Within GGA-PBEsol, Mn₃Co₃GaGe (P4mm) (+2% uniaxial strain along [001]) is found to have a volume of 11.4 Å³ per atom.

Co2PtSi6 (Immm) was studied in MACE-MPA-0 (machine-learned potential), where its formation energy equals -0.47 eV per atom.

Within GGA-PBEsol, PdNiGe₂ (Pmn2₁) (+1.8% shear strain between [100] and [001]) is found to have a mean distance to the nearest neighbour of 2.402 Å, a shortest distance from Pd to its first shell of neighbours of 2.398 Å and a longest distance from Pd to its first shell of neighbours of 2.906 Å.

WC-type NbN (P-6m2) was studied in GGA-PBEsol, where its density of states within about 0.2 eV of the Fermi level equals 0.118 states/eV per atom, its shear modulus (Hill average) equals 228.7 GPa, its Young's modulus (Hill average) equals 560.1 GPa, its elastic constant C11 equals 605.0 GPa, its elastic constant C12 equals 221.6 GPa and its elastic constant C13 equals 148.6 GPa. In experiments on NbN (hexagonal epsilon-NbN, P63/mmc), the shear modulus is 200.5 GPa (ceramic, 300 K, ultrasonic interferometry). In experiments on NbN (ε, hexagonal, P63/mmc), the Young's modulus is 480 GPa.

lanthanum(III) oxide (La₂O₃) (P-4m2) was studied in GGA-PBEsol, where its density equals 5.961 g/cm³, its mean distance to the nearest neighbour equals 2.394 Å, its lattice constant a equals 3.952 Å, its lattice constant c equals 5.811 Å and its mean distance from the La site to its 6 nearest neighbours equals 2.422 Å. Experimentally, La2O3 (P-3m1) has a density of 6.58 g/cm³.

Mg2AsI (R3m) was studied in PET-OMat-S+D3(BJ) (machine-learned potential), where its formation energy equals -0.65 eV per atom.

SrBi₂SnO₆ (R32) was studied in HSE06@PBE, where its theoretical smallest direct gap equals 1.520 eV.

Within r²SCAN, CSi₃ (R3m) is found to have a volume of 14.7 Å³ per atom.

Within GGA-PBE, W2MoO9 (Cmmm) (+2% biaxial strain in the (010) plane) is found to have a lattice constant a of 7.594 Å, a lattice constant b of 12.79 Å, a lattice constant c of 3.899 Å, a density of 5.329 g/cm³, a mean distance to the nearest neighbour of 1.927 Å and a shortest distance from W to its first shell of neighbours of 1.913 Å.

GdMo4Si2 (P42/mnm) was studied in PBE+U, where its formation energy equals -0.25 eV per atom.

Within PBE+D3(BJ), rock salt zinc(II) sulfide is found to have a volume of 16.0 Å³ per atom. In experiments on ZnS (16-layer polytype, P63mc), the volume is 19.78 Å³/atom (diffraction).

ordered Hf₀.₂₅Ti₀.₂₅Zr₀.₅S₂ (C2/m) was studied in r²SCAN, where its volume equals 22.6 Å³ per atom.

ScGe2TaO6 (Fm-3m) was studied in vdW-DF-C09, where its volume equals 12.8 Å³ per atom.

Within GGA-PBE, spinel zinc rhodate (-1% biaxial strain in the (001) plane) is found to have a density of 7.022 g/cm³, a mean distance to the nearest neighbour of 2.031 Å, a shortest distance from Rh to its first shell of neighbours of 2.058 Å, a longest distance from Rh to its first shell of neighbours of 2.065 Å and a strain normal to the (001) plane of 1.120 %.

Within DFT-LDA, strontia (SrO) (P6₃/mmc) (started as P63/mmc) is found to have a volume of 19.4 Å³ per atom. Experimentally, SrO (Fm-3m) has a volume of 14.99 Å³/atom (diffraction).

zinc blende aluminium antimonide (+3% uniaxial strain along [001]) was studied in GGA-PBEsol, where its density equals 4.192 g/cm³, its mean distance to the nearest neighbour equals 2.676 Å, its shortest distance from Sb to its first shell of neighbours equals 2.676 Å, its longest distance from Sb to its first shell of neighbours equals 2.676 Å and its mean transverse strain equals -0.946 %. Measurements on unstrained AlSb (F-43m) find a density of 4.26 g/cm³ (300 K).

austenite (elemental iron) was studied in DFT-LDA (remark: not the ground state; doubtful: it includes the strain energy of another functional's geometry), where its energy relative to the hcp structure equals 134.5 meV/atom.

HfNbSi₄ (Amm2) was studied in LAK (remark: doubtful: it includes the strain energy of another functional's geometry), where its formation energy equals -0.35 eV per atom.

willemite-II trisilicon tetranitride was studied in PBE+D3(BJ) (remark: doubtful), where its hole mass (harmonic mean over directions) equals 1.353 m_e.

InGa₂BSb₄ (P3m1) was studied in GGA-PBE, where its elastic constant C44 equals 23.54 GPa, its Poisson's ratio (Hill average) equals 0.265, its Vickers hardness (empirical estimate) equals 3.912 GPa, its longitudinal speed of sound in a polycrystal equals 3.845 km/s, its transverse speed of sound in a polycrystal equals 2.173 km/s and its elastic Debye temperature equals 235.7 K.

anatase-type SnO2 (I41/amd) was studied in GGA-PBEsol, where its lowest optical phonon at the zone centre (negative if imaginary) equals 144.7 cm⁻¹, its mean electronic relative permittivity equals 4.189 and its long-wavelength refractive index (mean over directions) equals 2.047. When SnO2 (rutile, P42/mnm) is measured, the electronic permittivity is 3.9. When SnO2 (tetragonal, P42/mnm) is measured, the refractive index is 1.997 (293 K).

Within PBE0, ordered CdS₀.₆Se₀.₄ (R3m) (-1% biaxial strain in the (0001) plane) is found to have a theoretical band gap of 2.27 eV.

Within r²SCAN+rVV10, Co₂FeTl (Fm-3m) is found to have a net magnetic moment of 1.41 μB per atom.

Within PBE+D3(BJ), ordered InTe₀.₅Se₀.₂₅S₀.₂₅ (P3m1) (-1% biaxial strain in the (0001) plane) is found to have an energy relative to the unstrained cell of 1.533 meV/atom and a mean in-plane stress, positive in tension of -0.665 GPa.

MnZnS₂ (Cm) (+2% biaxial strain in the (010) plane) was studied in PET-OMat-S (machine-learned potential), where its volume equals 21.7 Å³ per atom.

2H-tungsten(IV) selenide (P6₃/mmc) was studied in DFT-LDA, where its shear modulus (Hill average) equals 48.50 GPa, its Young's modulus (Hill average) equals 116.0 GPa, its elastic constant C11 equals 208.8 GPa, its elastic constant C12 equals 41.03 GPa and its elastic constant C13 equals 16.81 GPa. Experiment gives WSe2 (P63/mmc) a Young's modulus of 258.6 GPa (monolayer).

DyY (P-6m2) (+1.6% uniaxial strain along [0001]) was studied in DFT-LDA, where its net magnetic moment equals 2.32 μB per atom.

A 2D form of ordered Hf₀.₅Zr₀.₅SSe (-1% biaxial strain in its plane) was studied in GGA-PBE, where its energy relative to the unstrained cell equals 2.244 meV/atom and its mean in-plane stress, positive in tension equals -0.917 N/m.

Within GGA-PBEsol, Na₆CS (Pmmm) is found to have a longest distance from Na to its first shell of neighbours of 3.160 Å.

dolomite-type BaB2TiO6 (R-3) was studied in GGA-PBEsol, where its lattice constant a equals 5.042 Å, its lattice constant c equals 16.33 Å, its density equals 4.196 g/cm³ and its mean distance to the nearest neighbour equals 1.573 Å. In experiments on it, a = 5.026, c = 16.397 Å (single crystal, single-crystal X-ray diffraction).

Fe9Pt2Pd (P4/mmm) (+1.5% biaxial strain in the (100) plane) was studied in GGA-PBE, where its lattice constant c equals 11.53 Å, its density equals 10.62 g/cm³, its mean distance to the nearest neighbour equals 2.605 Å, its shortest distance from Fe to its first shell of neighbours equals 2.605 Å, its longest distance from Fe to its first shell of neighbours equals 2.692 Å and its strain normal to the (100) plane equals -2.844 %.

Within MACE-MPA-0 (machine-learned potential), KAlTi₂O₆ (Amm2) is found to have a volume of 16.8 Å³ per atom.